* orthorhombic zinc germanium nitride [Pna2_1]: PBEsol softest optical mode frequency at q = 0 (negative if unstable) 126.4 cm-1, average ε∞ 6.057, zero-frequency electronic refractive index (directional average) 2.461; vs measured: ZnGeN2 (Pna21): refractive index 2.34 (film, at 632.8 nm, in the basal plane, TM guided mode, assumed to be n_y)
* Cs2ThCl4I2 [C2/m]: r2SCAN ε(0) 7
* TiIr7 [Fm-3m], +2% equibiaxial strain in (001): r2SCAN calculated density 19.86 g/cm^3, nearest-neighbor distance averaged over all atoms 2.726 angstrom, shortest Ir–neighbor distance in the first coordination shell 2.726 angstrom, largest Ir–ligand distance in the first coordination shell 2.774 angstrom, (001) out-of-plane strain -1.597 %
* Mo6AlSi [Pm-3]: HSE03 calculated bandgap energy 0.0 eV
* FeSi [Pm-3m], +2% biaxial strain in the (110) plane: PBEsol+DMFT long-time d-shell moment in the paramagnet (maximum over sites) 0.136 μB, maximum equal-time d-shell moment 1.565 μB, quasiparticle mass renormalization 1.324
* Cu2NiSn [P4/mmm]: MS-B86bl N(E) within ~0.2 eV of EF 0.428 states/eV per atom, average Fermi velocity 7.209 10⁵ m/s
* MgZrN2 [R-3m], at 10 GPa: r2SCAN unit-cell parameter a 3.168 angstrom, lattice parameter c 15.07 angstrom, calculated density 5.461 g/cm^3, nearest-neighbor distance averaged over all atoms 2.208 angstrom, shortest N–neighbor distance in the first coordination shell 2.198 angstrom, largest N–ligand distance in the first coordination shell 2.239 angstrom
* LuTaS4 [C2/c], +1% uniaxial strain along [001]: PBEsol cell volume per atom 20 Å³/atom
* CuZnAs [P6_3mc], ε_biax = +2.4% in the (11-20) plane, all other strains zero: r2SCAN softest optical mode frequency at q = 0 (negative if unstable) 40.15 cm-1
* wurtzite gallium(III) phosphide [P6_3mc], at 1.5 GPa: PBEsol+D4 cell volume per atom 19 Å³/atom; vs measured: GaP (F-43m) at ambient pressure: volume 20.24 Å³/atom (diffraction)
* BaSrPdZn [R3m]: PET-OMat-S (machine-learned potential) compression modulus 29 GPa
* HfAg2In [F-43m]: PET-OMAD-S (machine-learned potential) (remark: without LO-TO splitting) top zone-centre optical mode 155 cm-1
* Lu3Y2GaN6 [P-6m2]: DSH calculated minimum vertical band gap 2.588 eV
* strontium orthogermanate [P2_1/m], at 4 GPa: AM05 calculated minimum vertical band gap 4.005 eV
* Ag6N2O6SeS [R3]: PBEsol (remark: doubtful) average ε∞ 5.653, zero-frequency electronic refractive index (directional average) 2.377
* LaSi2Ge3 [Imm2]: r2SCAN calculated density 5.636 g/cm^3, nearest-neighbor distance averaged over all atoms 2.617 angstrom, unit-cell parameter a 3.896 angstrom, b 9.943 angstrom, lattice parameter c 6.281 angstrom, average distance from Ge to its 3 nearest neighbors 2.612 angstrom
* C5P4 [R3c], at 1.5 GPa: HSE06+D3(BJ) (remark: without LO-TO splitting) top zone-centre optical mode 1605 cm-1
* Ba2AuP [Fm-3m]: B1WC calculated bandgap energy 1.2 eV
* Cu3In2ScO6 [C2/m]: PBEsol (remark: doubtful: differences from other cells or methods may come from unequal k-meshes, smearings or other settings) orientation-averaged phonon thermal conductivity at 300 K 14.43 W/m-K, mean phonon thermal conductivity κph at 300 K, excluding phonon-isotope scattering 14.59 W/m-K
* Na2Al2S3Se [C2]: PBEsol ε(0) 8
* Y2AgGa [Amm2]: PBEsol Poisson's ratio (Voigt–Reuss–Hill average) 0.346, vL (polycrystal) 3.982 km/s, polycrystalline transverse sound velocity 1.933 km/s, Debye temperature (elastic) 226.4 K
* La2HfZrGe2 [Immm]: optB88-vdW cell volume per atom 25 Å³/atom
* Fe2P2O7 [C2/m]: PBEsol (remark: without LO-TO splitting) top zone-centre optical mode 1124 cm-1
* In3Al4P7 [R3m], uniaxially strained by +3.6% along [1-100]: PBEsol unit-cell parameter a 4.086 angstrom, lattice parameter c 67.97 angstrom, calculated density 3.476 g/cm^3, nearest-neighbor distance averaged over all atoms 2.404 angstrom, shortest In–neighbor distance in the first coordination shell 2.505 angstrom, largest In–ligand distance in the first coordination shell 2.549 angstrom
* TaRh2 [Cmmm], +1.6% biaxial strain in the (001) plane, other dimensions held: HSE06 calculated bandgap energy 0.0 eV
* LuAgS2 [C2]: mBJ calculated minimum vertical band gap 3.058 eV
* Ta3Si2 [P4/mbm]: LDA (VWN) N(E) within ~0.4 eV of EF 0.534 states/eV per atom
* Li2TlBiBr6 [R-3]: PBEsol C13 8.50 GPa, C33 20.86 GPa, C44 6.36 GPa, Poisson's ratio (Voigt–Reuss–Hill average) 0.278, vL (polycrystal) 2.311 km/s, polycrystalline transverse sound velocity 1.282 km/s
* SrInN [P4/nmm]: optB86b-vdW N(E) within ~0.2 eV of EF 0.175 states/eV per atom
* AlPOSe3 [P1]: r²SCAN+D3(BJ) average ε∞ 4.771, zero-frequency electronic refractive index (directional average) 2.184
* Li2TlGaTe4 [I-4]: SCAN+rVV10 cell volume per atom 31 Å³/atom
* Sr2AgAuO4 [C2/m]: PBEsol compression modulus 92 GPa